{"formula": "CuAgAs2S2", "sg": "P21/c", "case": "2/2 superlattice", "xc": "PET-OMAD-S (machine-learned potential)", "cell volume per atom [Å³ per atom]": 20.7}
{"formula": "Sr2Fe2As2N", "sg": "C2/m", "xc": "PET-OMat-S (machine-learned potential)", "cell volume per atom [Å³ per atom]": 18.8}
{"formula": "TaNbN2", "sg": "Pmma", "case": "1/1 superlattice", "xc": "HISS", "cell volume per atom [Å³ per atom]": 10.4}
{"formula": "CoTeS", "sg": "Pmn21", "xc": "MACE-MPA-0 (machine-learned potential)", "cell volume per atom [Å³ per atom]": 17.5}
{"formula": "VPdIr2Pt2", "sg": "Cm", "case": "2/2 superlattice", "xc": "DFT-PBEsol", "cell volume per atom [Å³ per atom]": 14.2}
{"formula": "In2Ag3Au3Sb2", "sg": "Pmm2", "case": "1/1 superlattice", "xc": "DFT-r2SCAN", "cell volume per atom [Å³ per atom]": 21.3}
{"formula": "YPt2Ga2", "sg": "P4/nmm", "xc": "DFT-PBEsol", "cell volume per atom [Å³ per atom]": 17.9}
{"formula": "Pb2HfZrO6", "sg": "Amm2", "case": "1/1 superlattice", "xc": "DFT-r2SCAN", "cell volume per atom [Å³ per atom]": 14.4}
{"formula": "SnPbTe2", "sg": "P4/mmm", "case": "3 + 3 superlattice", "xc": "DFT-PBEsol", "cell volume per atom [Å³ per atom]": 32.3}
{"formula": "Ta3Te", "sg": "Pm-3n", "xc": "HSEsol", "cell volume per atom [Å³ per atom]": 17.8}
{"formula": "KBaSb", "sg": "P63/mmc", "xc": "vdW-DF-C09", "cell volume per atom [Å³ per atom]": 37.3}
{"formula": "rock-salt PbSe", "xc": "DFT-PBEsol", "cell volume per atom [Å³ per atom]": 28.4, "experiment": "volume 28.45 Å³/atom (120 K, diffraction)"}
{"formula": "PtGeTe", "sg": "P213", "xc": "DFT-HSE06", "cell volume per atom [Å³ per atom]": 20.4}
{"formula": "Pt2Al", "sg": "I4/mmm", "xc": "EAM (force field)", "remark": "doubtful: it relaxed to a cell whose proportions differ from the given one's by over 8%", "cell volume per atom [Å³ per atom]": 15.2}
{"formula": "WNbSe2S2", "sg": "P3m1", "case": "4/4 superlattice", "xc": "rev-vdW-DF2", "cell volume per atom [Å³ per atom]": 19.9}
{"formula": "V3Mo3Si2", "sg": "R32", "case": "1 + 1 superlattice", "xc": "r²SCAN+SOC", "cell volume per atom [Å³ per atom]": 13.6}
{"formula": "Ir2SiGeP2", "sg": "Pm", "case": "2/2 superlattice", "xc": "DFT-PBEsol", "cell volume per atom [Å³ per atom]": 15.3}
{"formula": "Sn2Ge2SPoTe2", "sg": "Fmm2", "case": "1/1 superlattice", "xc": "PET-MAD-S 1.6 (machine-learned potential)", "cell volume per atom [Å³ per atom]": 30.7}
{"formula": "Cs5KSbAs", "sg": "P3m1", "case": "2 + 2 superlattice", "xc": "DFT-PBEsol", "cell volume per atom [Å³ per atom]": 47.9}
{"formula": "W3Ge", "sg": "Pm-3n", "xc": "DFT-PBEsol", "cell volume per atom [Å³ per atom]": 15.1}
{"formula": "Cd2HfAlPd4", "sg": "P4/mmm", "case": "1/1 superlattice", "xc": "DFT-r2SCAN", "cell volume per atom [Å³ per atom]": 16.5}
{"formula": "SrRh2B2", "sg": "Fddd", "xc": "SevenNet-l3i5 (machine-learned potential)", "cell volume per atom [Å³ per atom]": 15.4, "experiment": "volume 15.02 Å³/atom (diffraction)"}
{"formula": "TaTiIr10", "sg": "Pmma", "case": "2/2 superlattice", "xc": "DFT-PBEsol", "cell volume per atom [Å³ per atom]": 14.3}
{"formula": "Pd2AgHg", "sg": "P4/mmm", "xc": "DFT-PBEsol", "cell volume per atom [Å³ per atom]": 16.3}
{"formula": "Pt10SnPb", "sg": "Pmmm", "case": "1/1 superlattice", "xc": "PET-OMat-S (machine-learned potential)", "cell volume per atom [Å³ per atom]": 16.6}
{"formula": "Y2CuAgO4", "sg": "P-6m2", "case": "1/1 superlattice", "xc": "DFT-PBEsol", "cell volume per atom [Å³ per atom]": 15.6}
{"formula": "CaRhSiN", "sg": "P4/nmm", "xc": "HISS", "cell volume per atom [Å³ per atom]": 15.5}
{"formula": "VMoGe4", "sg": "Cmmm", "case": "1/1 superlattice", "xc": "r²SCAN+SOC", "cell volume per atom [Å³ per atom]": 14.8}
{"formula": "Mo4IrRhCo2", "sg": "P4/mmm", "case": "1 + 1 superlattice", "xc": "PET-OMat-S (machine-learned potential)", "cell volume per atom [Å³ per atom]": 13.9}
{"formula": "NiAgIn4", "sg": "P4/nbm", "case": "1/1 superlattice", "xc": "vdW-DF3-opt1", "cell volume per atom [Å³ per atom]": 20.1}
{"formula": "TiNbC", "sg": "P3m1", "case": "1/1 superlattice", "xc": "DFT-PBEsol", "cell volume per atom [Å³ per atom]": 13.2}
{"formula": "CuAuS2F2", "sg": "P2/m", "case": "1/1 superlattice", "xc": "r²SCAN+D3(BJ)", "cell volume per atom [Å³ per atom]": 17.0}